We ran DFT-PBEsol on Zn4Sn3GeN8 (space group P1) and found that its reciprocal of the direction-averaged inverse hole effective mass is 0.215 m0, its G_H is 72.71 GPa, its VRH-averaged elastic modulus E is 188.4 GPa, its largest normal-mode wavenumber at the simulation cell's Brillouin-zone center is 685.0 cm-1, its ΔE_mix vs. Pna21 ZnGeN2 and Pna21 ZnSnN2 is 8.953 meV atom⁻¹ and its VRH Poisson's ratio is 0.296. We ran DFT-HSE06 on Sr3Ga2SnSi (space group Imm2) and found that its V/N is 29.1 Å3/atom. When TiV4W (space group F-43m) (-1% biaxial strain in the (001) plane) is calculated with HSEsol, the DOS near E_F (about ±0.2 eV) is 1.130 states/eV per atom, the energy relative to the unstrained structure is 1.293 meV atom⁻¹ and the mean biaxial stress (tension positive) is -2.426 GPa. We ran DFT-HSE06 on FeB-type manganese monoboride ((100) biaxial strain, ε = +2%) (remark: doubtful: it relaxed to a cell whose proportions differ from the given one's by over 8%) and found that its V/N is 9.6 Å3/atom. In experiments on unstrained MnB (Pnma), the volume is 8.59 Å³/atom (300 K, diffraction). We ran DFT-r2SCAN on InAl2Sn (space group Fm-3m) (on the lattice of InGa2Sn) (remark: doubtful) and found that its DOS near E_F (about ±0.2 eV) is 0.430 states/eV per atom and its average electron speed at the Fermi level is 12.77 10⁵ m/s. We ran DFT (LDA) on tetragonal La2CuAl7 (space group P4mm) (remark: doubtful: the average over energy may be far from the value at the Fermi level itself, and can even change the other way) and found that its DOS near E_F (about ±0.2 eV) is 0.388 states/eV per atom. When tetragonal TaZnAl (space group P4/nmm) is calculated with WC, the DOS near E_F (about ±0.2 eV) is 0.487 states/eV per atom. We ran DFT-PBEsol on cubic Sr2AgAl (space group Fm-3m) and found that its bulk modulus is 33 GPa. When monoclinic TaNb3N4O4 (space group Cm) is calculated with DFT-HSE06, the computed lowest direct bandgap is 3.126 eV. We ran SevenNet-0 (machine-learned potential) on orthorhombic Ti3Nb3Ir2 (space group Pmm2) and found that its V/N is 16.6 Å3/atom. When hexagonal Zr3IrCuNiAl3 (space group P-6) is calculated with SOGGA, the DOS near E_F (about ±0.2 eV) is 0.344 states/eV per atom. We ran DFT-PBEsol on InAl3SbAs3 (space group P3m1) and found that its computed lowest direct bandgap is 0.432 eV. When Mo4Ag (space group I4/m) is calculated with DFT-HSE06, the DOS near E_F (about ±0.2 eV) is 0.754 states/eV per atom. We ran DFT-PBEsol on monoclinic Au2SiS3 (space group Cc) and found that its total (electronic + ionic) dielectric constant is 11.7. When monoclinic Na2Al2S3Te (space group C2) is calculated with DFT-PBEsol, the enthalpy of formation is -1.06 eV per atom. When hexagonal TiVAlN (space group P-6m2) (using the TiTaAlN cell parameters) is calculated with DFT-r2SCAN, the basal-plane ρ_e-ph at 300 K is 54.61 μΩ-cm, the c-axis resistivity due to electron-phonon scattering at 300 K is 136.3 μΩ-cm, the electron-phonon coupling strength λ is 0.598 and the mean free path l_e of conduction electrons at 300 K is 2.431 nm. When cubic MgPt6Cu (space group Fm-3m) is calculated with DFT-HSE06, the enthalpy of formation is -0.41 eV per atom. When tetragonal Ca8AgPd3 (space group P422) is calculated with DFT-PBEsol, the minimum optical phonon frequency ω_min at the Γ point (imaginary modes negative) is 14.84 cm-1. When tetragonal HfNi2Si2 (space group I4/mmm) is calculated with RPA@r2SCAN, the enthalpy of formation is -0.66 eV per atom. When tetragonal Be2SnSiP4 (space group I-4) ((001) biaxial strain, ε = +3%) is calculated with DFT-PBEsol, the V/N is 18.6 Å3/atom. When monoclinic GeSe2O8 (space group C2/m) is calculated with r2SCAN+rVV10, the V/N is 13.5 Å3/atom. We ran DFT-PBEsol on tetragonal Ta2AgAl5 (space group P4/mmm) and found that its computed bandgap is 0.00 eV. We ran DD-RSH-CAM on rhombohedral MgLa2SnO6 (space group R-3) and found that its computed lowest direct bandgap is 7.326 eV. When tetragonal WZnAl2 (space group I-4m2) ((001) biaxial strain, ε = -2%) is calculated with DFT-PBEsol, the minimum optical phonon frequency ω_min at the Γ point (imaginary modes negative) is 133.2 cm-1. When ThCdNAs (space group R-3m) (-0.75% uniaxial strain along [11-20]) is calculated with DFT-HSE06 (remark: without LO-TO splitting), the maximum zone-center phonon frequency (no LO-TO splitting) is 550 cm-1. When Ca2Cu2AsSb (space group P-6m2) is calculated with DFT-PBEsol, the enthalpy of formation is -0.73 eV per atom. We ran revM11 on tetragonal Cd2SiTe4 (space group I-42m) and found that its computed lowest direct bandgap is 6.297 eV. When rhombohedral AuFeO2 (space group R-3m) is calculated with SevenNet-0 (machine-learned potential), the V/N is 13.0 Å3/atom. When trigonal Mg2HgZn3Te6 (space group P3m1) is calculated with DFT-HSE06, the V/N is 31.6 Å3/atom. When rhombohedral Ge3Bi2Se2Te4 (space group R3m) is calculated with DFT-HSE06, the computed lowest direct bandgap is 0.565 eV. When Hf2TaAu (space group P4/mmm) is calculated with DFT-HSE06 (remark: doubtful: it relaxed to a cell whose proportions differ from the given one's by over 8%), the computed bandgap is 0.00 eV. When T′-lanthanum cuprate ((100) biaxial strain, ε = -1.5%) is calculated with PBEsol+DMFT, the computed bandgap is 0.00 eV.